We ran HSE06+BSE on C5H3I2N (Fmm2) and found that its EB of the lowest-lying direct exciton is 1.460 eV, its lowest dipole-allowed exciton energy is 3.151 eV and its index of refraction n at a wavelength of 589 nm accounting for electron-hole attraction is 2.099. As measured, unstrained Ga4GePb4S12 (P-421c) has a band gap of 2.35 eV (optical spectrum). We ran DFT-PBEsol on Ga4GePb4S12 (P-421c) (ε_biax = +2.4% in the (001) plane) and found that its computed electronic band gap is 2.22 eV. When InAlPAs (Pmm2) is calculated with GW (G0W0 from LDA), the computed electronic band gap is 1.50 eV. We ran DFT (r2SCAN) on SiN2 (Pa-3) (-2.4% biaxial strain in the (001) plane) and found that its volume is 7.0 Å^3/atom. We ran DFT (LDA) on delta-NW (P-6m2) and found that its computed electronic band gap is 0.00 eV. We ran PBE0@PBE on GeO8Sn3 (P2/m) and found that its computed minimum direct energy gap is 3.409 eV. We ran hybrid DFT (HSE06) on SrMgAg2In2 (P-3m1) (-0.5% biaxial strain in the (0001) plane) and found that its computed electronic band gap is 0.00 eV. We ran DFT-PBEsol on Ni9Sb2Zn (I4/mmm) (I4/mmm ordering, 67% unlike pairs) and found that its longitudinal wave velocity of the polycrystalline aggregate is 5.669 km s⁻¹, its polycrystalline transverse sound velocity is 2.980 km s⁻¹ and its elastic Debye temperature θD is 434.4 K. When Nb7Rh6 (R-3m) is calculated with DFT-PBEsol, the formation energy from the elements is -0.39 eV/atom. When HfS4Se2Sn2 (C2/m) is calculated with HSEsol, the computed minimum direct energy gap is 1.441 eV. When WMn2InB4 (Pmmm) is calculated with DFT (r2SCAN), the magnetic moment is 0.52 μB/atom. When PbGe7 (P-4m2) is calculated with TASK, the electronic density of states near the Fermi level (within about 0.2 eV) is 0.013 states/eV per atom. When 2H-GeSi is calculated with DFT-PBEsol, the volume is 21.4 Å^3/atom. We ran PET-MAD-S 1.6 (machine-learned potential) on Mg3SeTe5Zn3 (P3m1) and found that its elastic modulus C44 is 13.66 GPa, its ν (Hill average) is 0.311, its longitudinal wave velocity of the polycrystalline aggregate is 3.755 km s⁻¹, its polycrystalline transverse sound velocity is 1.966 km s⁻¹ and its elastic Debye temperature θD is 210.6 K. Measurements on Ti (P63/mmc) find a Poisson's ratio of 0.321 (293 K), a longitudinal speed of sound of 6.3 km/s and a transverse speed of sound of 3.1 km/s (isotropic). Measurements on Ti (hcp, P63/mmc) find a Debye temperature of 425 K (calorimetric, low-temperature limit, critically evaluated). We ran DFT (r2SCAN) on face-centered cubic Ti and found that its elastic modulus C44 is 65.16 GPa, its ν (Hill average) is 0.340, its longitudinal wave velocity of the polycrystalline aggregate is 6.003 km s⁻¹, its polycrystalline transverse sound velocity is 2.958 km s⁻¹ and its elastic Debye temperature θD is 381.4 K. Experimentally, unstrained Au5Sn (ζ', hcp, R32) has a density of 17.08 g/cm³. Experimentally, unstrained Au5Sn (R32) has a = 5.092, c = 14.333 Å (diffraction). When ζ′-Au5Sn (ε_biax = -3% in the (0001) plane) is calculated with DFT (r2SCAN), the lattice constant a is 4.976 Å, the cell parameter along the c axis is 15.12 Å, the density ρ is 16.95 g/cm^3, the average distance from each atom to its closest neighbor is 2.865 Å, the shortest Au nearest-neighbour distance is 2.856 Å and the maximum distance from Au to its first-shell neighbors is 3.048 Å.